Computed values

1. SrEuRu4As4 in P4/mmm: r2SCAN G 46 GPa, E 117 GPa
2. rock salt calcium telluride: PBE formation enthalpy -1.66 eV per atom [experiment: formation enthalpy -272.1 kJ/mol]
3. triclinic CuF7Ni in P-1: PBE formation enthalpy -1.28 eV per atom
4. NaAlF4 in Cmcm: DD-r2SCANH Eg^dir − Eg (DD-r2SCANH) 0.00 eV
5. orthorhombic LiMnPO4 (lithium manganese phosphate) in Pnma: r2SCAN maximum magnetic moment on an individual atom 4.20 μB, magnetisation μ0M 0.00 T, min(E_non-FM) − EFM -20.9 meV per magnetic atom [experiment: ordered moment 4.29 μB (for Mn)]
6. SmSI-type hafnium nitride chloride: r2SCAN+rVV10 formation enthalpy -2.20 eV per atom
7. tetragonal Al2SiZr in I4/mmm: PBE formation enthalpy -0.46 eV per atom
8. triclinic K4O3Pb in P-1: PBEsol mean atomic volume 23.2 Å3/atom [experiment: K4O3Pb (Pbca): volume 21.81 Å³/atom (diffraction)]